C4H4BaO6 (P21/c): calculated and measured properties

### Volume
| source | value | notes |
|---|---|---|
| r2SCAN+rVV10 | 9.92 Å³/atom | calculated |
| measured | 10.17 Å³/atom | 298 K, diffraction |